An ultrathin sheet of Nb5Se2 (I4/mmm) (1-layer slab) was studied in LDA, where its density of states within about 0.2 eV of the Fermi level equals 0.781 states/eV per atom.
Mn substituting for Ti (site 2 of 2) in La4Ti3O12 (R-3) (1 in 6) was studied in HISS, where its computed widest gap near the Fermi level equals 4.388 eV, its computed gap between filled and empty levels equals 4.388 eV and its net spin moment of the cell equals 3 μB. Experiment gives La4Ti3O12 (R-3) an optical gap of 3.9 eV (at an unstated temperature, from a diffuse-reflectance Tauc plot, on a powder).
the PdRh2La2 (1 0 0) surface (P4/mbm) (thickness t = 11.0 Å) was studied in HSE06, where its computed band gap equals 0.00 eV.
A strontium-on-lanthanum substitution in rhombohedral GaLaO3 (R-3c) (1/8 substitution) was studied in HSE06 (remark: doubtful), where its net spin moment of the cell equals 1 μB.
Within PBEsol, the InScYN3 (0 1 0) surface (Pmmn) (thickness t = 9.4 Å) is found to have a surface energy of 0.98 J/m2.
Within r2SCAN, Ru7MnTa4Hf4 (P-43m) is found to have a volume of 16.0 Å³/atom.
A boron-on-silicon substitution (site 1 of 2) in ZnMgSiO4 (Cm) (1/4 substitution) was studied in r2SCAN, where its net spin moment of the cell equals 1 μB and its largest spin moment on one atom equals 0.340 μB.
Pb2Sr7BaTe10 (Amm2) was studied in r2SCAN, where its hole mass (harmonic mean over directions) equals 0.258 m_e and its energy of mixing from Sr4PbTe5 and Ba4PbTe5 in the I4/mmm structure equals 6.112 meV/atom.
Within BEEF-vdW, a sheet of SrGe2P2 (R-3m) (1 layer) is found to have a computed band gap of 1.00 eV.
Within r2SCAN, Zn8Mg12SrBa (P-6m2) (remark: doubtful) is found to have a density of states within about 0.4 eV of the Fermi level of 0.353 states/eV per atom.
Within HSE06, the MgRb2HF3 (1 0 0) surface (Immm) (thickness t = 4.0 Å) is found to have an electron affinity of 0.54 eV.
GaS (C2/m) was studied in r2SCAN (remark: doubtful: it includes the strain energy of another functional's geometry), where its formation energy equals -0.76 eV/atom. When GaS (hexagonal, P63/mmc) is measured, the formation enthalpy is -1.084 eV/atom (298 K).
Within r2SCAN, BiAg2Ca4SbS8 (C2/m) is found to have a formation energy of -1.29 eV/atom.
InLaMg2Si (I4mm) was studied in SG4, where its density of states within about 0.4 eV of the Fermi level equals 0.490 states/eV per atom.
the AlCu2Co (0 1 0) surface (C2/m) (thickness t = 8.1 Å) was studied in r²SCAN+rVV10, where its work function equals 4.09 eV.
The (110) surface of Pd3InSn2 (Cmcm) (12.2 Å film) was studied in PBEsol, where its surface energy equals 1.14 J/m2.